MnP2 [P6/mmm]
functional: PET-OMat-S (machine-learned potential)
remark: not the ground state; doubtful: it relaxed to a cell whose proportions differ from the given one's by over 8%
volume: 14 Å3/atom

trigonal Ag3RbTe2 [P-3m1, no. 164]
functional: PBEsol+D3(BJ)+SOC
average electron effective mass: 0.58 m₀

Na2POF5 [Imm2]
functional: MS1
calculated minimum vertical band gap: 5.295 eV

rhombohedral S2Se2Te3Zn7 [R3m, no. 160]
functional: Stillinger-Weber (force field)
volume: 24 Å3/atom

LaTaC2 [R-3m]
functional: r²SCAN
mass density: 9.776 g/cc
mean distance to the closest neighbouring atom: 2.363 Å
cell parameter a: 3.354 Å
lattice parameter c: 17.99 Å
⟨d⟩ from the La site to its 6 NNs: 2.660 Å

La2AgCuSi2 [P-6m2]
functional: vdW-DF3-opt2
density of electronic states g(E) within roughly 0.2 eV on either side of the Fermi level: 0.448 states/eV per atom

Ga3AlPAs3 [Pmm2], +1.5% biaxial strain in the (001) plane, other dimensions held
functional: r²SCAN
εs: 13

SrZrNi2 [P4/mmm]
functional: r²SCAN
remark: without LO-TO splitting
highest-frequency Γ mode without LO–TO splitting: 202 cm^-1

ReMoS4 [Amm2]
functional: LDA (VWN)
density of electronic states g(E) within roughly 0.2 eV on either side of the Fermi level: 0.523 states/eV per atom

cubic CaMg3Te4 [Pm-3m, no. 221]
functional: LDA
formation energy from the elements: -1.0 eV per atom

trigonal Be4CdSe8Zn3 [P3m1, no. 156]
functional: PBEsol
K0: 68 GPa

tetragonal Nb2NiPt [P4/mmm, no. 123]
functional: r2SCAN-L
formation energy from the elements: -0.4 eV per atom

tetragonal AuBr2Rb3 [I4/mmm, no. 139], with the lattice vectors of Rb3AuI2
functional: HSE06
calculated minimum vertical band gap: 3.494 eV

CaPbN2 [I-42d]
functional: LDA
calculated energy band gap: 0.5 eV

tetragonal Al2CaTe4 [I422, no. 97]
functional: TASK
average electron effective mass: 0.33 m₀

MoZn2Al [P4/mmm]
functional: HISS+SOC
calculated energy band gap: 0.0 eV

hexagonal AuCu4Zr [P6/mmm, no. 191]
functional: SevenNet-l3i5 (machine-learned potential)
elastic modulus C44: 22.67 GPa
ν_VRH: 0.375
isotropic aggregate VP: 4.037 km/s
vt (polycrystal): 1.807 km/s
Debye temperature from elastic constants: 246.2 K

monoclinic Br4InKTl2 [P2/m, no. 10], ε_biax = -1.6% in the (100) plane
functional: PBE0
calculated energy band gap: 3.0 eV

rhombohedral H2KPtRb [R3m, no. 160]
functional: r²SCAN
lowest zone-center optical phonon frequency (negative if imaginary): 73.92 cm^-1
ε∞ (isotropic average): 3.146
isotropically averaged refractive index n(λ → ∞): 1.774
birefringence (ne − no): -0.092

LaGa2Si2 [P-3m1]
functional: r²SCAN
(ρλ)_c: 38.80 10⁻¹⁶ Ω m²

tetragonal MgSe5Zn4 [I-4m2, no. 119]
functional: PBEsol
remark: without LO-TO splitting
highest-frequency Γ mode without LO–TO splitting: 333 cm^-1

Y2CuIn [Fm-3m]
functional: rSCAN
density of electronic states g(E) within roughly 0.2 eV on either side of the Fermi level: 0.662 states/eV per atom
average vF: 2.992 10⁵ m/s

cubic caesium hexafluorotantalate [Fm-3m, no. 225]
functional: PBEsol+D3(BJ)-ATM
ε∞ (isotropic average): 1.737
isotropically averaged refractive index n(λ → ∞): 1.318
birefringence (ne − no): 0.000

monoclinic B4Nb3Ti [Cm, no. 8]
functional: r²SCAN
mean Nb–neighbor distance (7 nearest neighbors): 2.429 Å
mean Ti–neighbor distance (7 nearest neighbors): 2.420 Å

rhombohedral LaO2Sc [R-3m, no. 166]
functional: PBEsol
remark: without LO-TO splitting
highest-frequency Γ mode without LO–TO splitting: 604 cm^-1

B4 zinc monoxide, +1% axial strain in the [11-20] direction
functional: r²SCAN
lowest zone-center optical phonon frequency (negative if imaginary): 92.02 cm^-1
isotropic average of the lattice thermal conductivity tensor at 300 K: 48.77 W/mK
phonon thermal conductivity κph in the plane normal to c at 300 K: 47.18 W/mK
c-axis phonon thermal conductivity κph at T = 300 K: 51.94 W/mK
isotopically pure lattice thermal conductivity κ_pure at 300 K, averaged over x, y and z: 54.02 W/mK
measured: unstrained ZnO (P63mc): thermal conductivity = 60 W/(m K) (ceramic, 298 K, 0.5% porosity), thermal conductivity = 42 W/(m K) (in the basal plane, 295 K, time-domain thermoreflectance), thermal conductivity = 54 W/(m K) (single crystal, along c, 300 K)

rhombohedral germanium monophosphide [R-3m, no. 166]
functional: rev-vdW-DF2
density of electronic states g(E) within roughly 0.2 eV on either side of the Fermi level: 0.079 states/eV per atom

rhombohedral AuInS2 [R-3m, no. 166]
functional: HSE06
calculated energy band gap: 1.9 eV

hexagonal Co6Ge2Si [P-62m, no. 189]
functional: PBEsol
lowest zone-center optical phonon frequency (negative if imaginary): 49.67 cm^-1

tetragonal NbNiTaZn [P4mm, no. 99]
functional: HSE06
calculated energy band gap: 0.0 eV

monoclinic CdMg2S4Zn [Cm, no. 8]
functional: r²SCAN
calculated energy band gap: 2.9 eV

Nb5Pd [Cmmm], +1% biaxial strain in the (010) plane
functional: PET-OMat-S (machine-learned potential)
remark: without LO-TO splitting
highest-frequency Γ mode without LO–TO splitting: 221 cm^-1